Computed values

* Sn3Ge2SiN8 (Pm): DFT (r2SCAN) electron band mass 0.21 m_0
* SnHfS3 (Pnma), -2% strain applied along the [010] axis: DFT (PBEsol) distance from hafnium to the furthest atom in its first coordination sphere 2.552 Å, mean transverse strain ε_trans 0.569 %
* Fe5Co3 (C2/m): DFT (PBEsol) magnetization M 2.23 Bohr magnetons per atom
* platinum diselenide (PtSe2), atomically thin sheet, +1% in-plane uniaxial strain perpendicular to the shortest lattice vector: LAK (remark: doubtful) electron band mass 0.32 m_0
* ordered MoSe1.25Te0.75 (Pm), under biaxial strain of -1.5% in the (001) plane: DFT (LDA) V/N 21.1 Å³/atom
* iron(II) selenide (FeSe), atomically thin sheet, uniaxially strained by -2% along a shortest lattice vector: MACE-MPA-0 (machine-learned potential) energy difference ΔE with respect to the unstrained lattice 0.978 meV/atom, uniaxial stress (tension positive) -0.463 N/m
* YKO2 (P6_3/mmc), pressure: 1.5 GPa: HSE06@PBE calculated E_g^dir 2.844 eV
* rock-salt cesium iodide, under biaxial strain of -3% in the (001) plane: hybrid DFT (HSE06) calculated E_g^dir 5.119 eV [observed: unstrained CsI (Pm-3m): band gap = 6.2 eV]